First-principles data

| Crystal | Symmetry | System | Method | Result | expt. |
|---|---|---|---|---|---|
| AgH$_{2}$Li | #166 | - | PBE+D3 | V/N 10.3 A^3/atom | - |
| GeSi$_{2}$ | #44 | at 0.5 gigapascals | PET-OMAD-S (machine-learned potential) | V/N 20.7 A^3/atom | - |
| indium sulphide (In$_{2}$S$_{3}$) | #167 | - | DFT (PBE) | V/N 22.9 A^3/atom | volume = 21.83 Å³/atom (diffraction) |
| aluminum trichloride (AlCl3) | Pm-3m | - | DFT (r2SCAN) | ΔH$_{f}$ -1.45 eV atom⁻¹ | AlCl3 (C2/m): formation enthalpy = -704.3 kJ/mol, or -1.825 eV/atom (298.15 K, evaluated thermochemical table) |
| CrF$_{6}$LiMg | #150 | - | DFT (r2SCAN) | maximum spin magnetic moment on a single atom 2.870 Bohr magnetons | - |
| CdZn3O4 | P4/mmm | - | DFT (r2SCAN) | calculated direct gap E$_{g}$,dir 2.175 eV | CdZn3O4 (alloy, P63mc): band gap = 2.46 eV (film, near-band-edge luminescence) |
| Pb2Hg2SeTe3 | Cm | - | DFT (PBE) | V/N 36.1 A^3/atom | - |
| GaSeTeTl | #160 | sheared by +3.6% between the [1-100] and [0001] axes | PBE+D3(BJ) | energy relative to the unstrained structure 1.878 meV per atom; σ$_{shear}$ 0.589 GPa | - |